Calculated properties

At the HSE06 level, Cr2P3O10 (space group P2_1/m) shows a theoretical band gap of 0.30 eV. According to r²SCAN, K3Sr2SbO6 (space group C2/m) has a theoretical band gap of 2.99 eV. At the r2SCAN+rVV10 level, Rb2PbPuS4 (space group P2/m) shows a theoretical band gap of 0.44 eV. According to HSE06, AgCrP2S6 (silver chromium thiophosphate) (space group P2/c) has a theoretical band gap of 2.23 eV. Experimentally, it has an optical gap of 1.32 eV (300 K, absorption onset from transmission and reflection). According to HSE06, Yb(IO3)3·2H2O (space group P-1) has a theoretical band gap of 4.42 eV. At the r²SCAN level, Ce6Pd13Cd4 (space group Im-3m) shows a theoretical band gap of 0.00 eV. At the HSE06 level, BaIr2Ge2 (space group I4/mmm) shows a theoretical band gap of 0.00 eV. At the HSE06 level, Li2CaAu2As2 (space group R-3m) shows a theoretical band gap of 0.00 eV.